First-principles data

Calculations on Zr2MnCu (space group Immm) (+3% biaxial strain in the (001) plane) with DFT-PBEsol yield a volume per atom of 16.6 A^3/atom.

Calculations on tetragonal MnGe2 (space group P4/mmm, #123) (FM) with DFT (r2SCAN) (remark: doubtful) yield an E_form of 0.06 eV atom⁻¹.

With DFT (r2SCAN), we obtain for tetragonal Ag2Pd9Cr (space group P4/mmm, #123) (ferromagnetic (100) sheets with alternating magnetization) a volume per atom of 15.3 A^3/atom.

Calculations on orthorhombic Co6TiSi5 (space group Cmmm, #65) (under an applied pressure of 3 GPa) with DFT-PBEsol yield a lattice constant a of 3.987 Å, a lattice constant b of 12.05 Å, a unit-cell edge length c of 5.287 Å, a D_calc of 7.084 g cm⁻³, a mean nearest-neighbour distance of 2.353 Å and a shortest Ti–neighbor distance in the first coordination shell of 2.426 Å.

With optB88-vdW, we obtain for rhombohedral LaSiO (space group R-3m, #166) a calculated direct gap Eg,dir of 0.801 eV.

Calculations on monoclinic GaAlIn3P2As3 (space group Pm, #6) (-1.6% uniaxial deformation along [001]) with hybrid DFT (HSE06) yield a calculated band-gap energy of 1.11 eV.

With PBEsol+D3(BJ), we obtain for epsilon-indium monoselenide (space group P-6m2, #187) a calculated direct gap Eg,dir of 0.351 eV. Experimentally, it has a band gap of 1.31 eV (4 K, near-band-edge photoluminescence peak).

With DFT-PBEsol, we obtain for K2RuF6 (space group P-3m1) an E_form of -2.33 eV atom⁻¹.